{"compound": "monoclinic Cs₂HfCl₄Br₂", "space_group": "C2/m", "method": "DFT-LDA", "remark": "doubtful: it includes the strain energy of another functional's geometry", "formation energy [eV/atom]": -2.12}
{"compound": "monoclinic intermetallic ScAu₆Zn", "space_group": "Cm", "method": "HSE12s", "remark": "doubtful: it includes the strain energy of another functional's geometry", "energy relative to the P4/mmm order [meV/atom]": 0.386}
{"compound": "tetragonal CeAu₆Si₂ (cerium gold silicide)", "space_group": "P4/mmm", "method": "r²SCAN", "net magnetic moment [μB/atom]": 0.10}
{"compound": "orthorhombic Pb₂MgSbAs", "space_group": "Cmc2₁", "method": "PET-OMat-S (machine-learned potential)", "shear modulus (Hill average) [GPa]": 13.24, "Young's modulus (Hill average) [GPa]": 34.82, "Poisson's ratio (Hill average)": 0.315, "longitudinal speed of sound in a polycrystal [km/s]": 2.652, "transverse speed of sound in a polycrystal [km/s]": 1.378, "elastic Debye temperature [K]": 147.3}
{"compound": "monoclinic Ba₂Y₂O₅ (barium yttrium oxide)", "space_group": "C2/m", "method": "HSE", "computed smallest direct gap [eV]": 4.549, "median energy of the optical transitions [eV]": 10.13}
{"compound": "TiFe4Zn", "space_group": "F-43m", "system": "-0.8% biaxial strain in the (110) plane", "method": "PBEsol+DMFT", "largest lasting moment of a d shell in the paramagnet [μB]": 0.901, "largest instantaneous moment of a d shell [μB]": 1.944, "mass enhancement of the quasiparticles": 2.253}
{"compound": "orthorhombic intermetallic ZrTaAg₈", "space_group": "Cmmm", "method": "DFT-LDA", "formation energy [eV/atom]": 0.06}
{"compound": "trigonal PbLa₂Se₃ (lead lanthanum selenide)", "space_group": "P-3m1", "method": "GGA-PBEsol", "formation energy [eV/atom]": -1.48}
{"compound": "rhombohedral Cs₂K₂HgSb₂ (cesium potassium mercury antimonide)", "space_group": "R-3m", "method": "HSE", "formation energy [eV/atom]": -0.51}
{"compound": "tetragonal intermetallic Hf₄Ru₃Zn", "space_group": "P4/mmm", "system": "on the lattice of Hf4Fe3Zn", "method": "SevenNet-l3i5 (machine-learned potential)", "bulk modulus [GPa]": 219}
{"compound": "AgAlO2", "space_group": "Pna21", "system": "+1% biaxial strain in the (001) plane", "method": "r²SCAN", "longest distance from O to its first shell of neighbours [Å]": 1.767, "strain normal to the (001) plane [%]": -1.177}
{"compound": "L12 FePd₃", "system": "at 2.5 GPa", "method": "r2SCAN+SOC", "net magnetic moment [μB/atom]": 1.10, "expt.": "FePd3 (Cu3Au type, Pm-3m) at ambient pressure: saturation moment per atom 1.09 μB (0 K, ordered state)"}
{"compound": "tetragonal intermetallic LiMnBi", "space_group": "P4/nmm", "method": "GGA-PBEsol", "remark": "not the ground state", "net magnetic moment [μB/atom]": 1.40}
{"compound": "SrMg2Sb2O8", "space_group": "R-3", "method": "HSE", "computed band gap [eV]": 3.74}
{"compound": "triclinic C₄H₈N₁₀O₈", "space_group": "P-1", "system": "-0.8% biaxial strain in the (010) plane", "method": "HSE06+BSE", "binding energy of the lowest direct exciton [eV]": 2.133, "energy of the lowest bright exciton [eV]": 2.181}
{"compound": "MgSb2O6", "space_group": "P-31m", "method": "HSE", "volume [Å³/atom]": 11.7, "expt.": "MgSb2O6 (P42/mnm): volume 10.97 Å³/atom (diffraction)"}